| Formula | Space group | System | expt. | Method | Remark | Result |
|---|---|---|---|---|---|---|
| Y2LuScO6 | P-6m2 | - | - | SCAN | - | computed bandgap energy 3.5 eV |
| iron (Fe) | Fm-3m | - | Fe (Im-3m): longitudinal speed of sound 5.95 km/s (polycrystal, 295 K), transverse speed of sound 3200 m/s; Fe (phase not stated): Debye temperature 467 K (calorimetric, approximate high-temperature limit) | MEAM (force field) | - | longitudinal sound speed in the polycrystalline material 5.399 km/s; speed of sound (shear waves, polycrystal) 2.334 km/s; Debye temperature from elastic constants 345.0 K |
| rock-salt MgSe | Fm-3m | - | MgSe (zincblende, F-43m): band gap 4.0 eV | HSE06@PBE | - | computed lowest direct bandgap 3.605 eV |
| brookite (titania) | - | +0.5% biaxial strain parallel to (001) | unstrained TiO2 (anatase, I41/amd): electron mass 1 m_e (single crystal) | LAK | - | effective mass of electrons 1.65 m_e |
| cadmium(II) bromide (CdBr2) | - | 2D sheet | - | PET-OMat-S (machine-learned potential) | - | mean in-plane stiffness (2D Young's modulus) 21.55 N/m |
| rock-salt KBr | Fm-3m | - | static permittivity 4.9 (B1, 10^2 to 10^10 Hz) | PBEsol | - | total (electronic + ionic) dielectric constant 5 |
| GeNb3C3Sn | Pmm2 | - | - | r2SCAN | - | density of states N(E) averaged over approximately EF ± 0.2 eV 0.371 states/eV per atom |
| ScCuSTe | Pmm2 | - | - | PBEsol | - | G_VRH 37.43 GPa; Hill Young's modulus EH 92.81 GPa; Poisson's ratio (Voigt–Reuss–Hill average) 0.240; longitudinal sound speed in the polycrystalline material 4.505 km/s; speed of sound (shear waves, polycrystal) 2.635 km/s; Debye temperature from elastic constants 317.1 K |
| TiSnS4 | P-3m1 | at the lattice parameters of HfSnS4 | - | r²SCAN+rVV10 | - | computed bandgap energy 0.7 eV |
| Fe5Co3 | Cmmm | - | - | PBE | - | volume 11 Å3/atom |
| AgBiO2 | P4mm | at 4.5 GPa | - | PBEsol | - | volume 14 Å3/atom |
| BaSnTi2O6 | P4/mmm | - | - | LDA | doubtful | harmonic average of the effective mass of holes over crystal directions 0.839 m_e |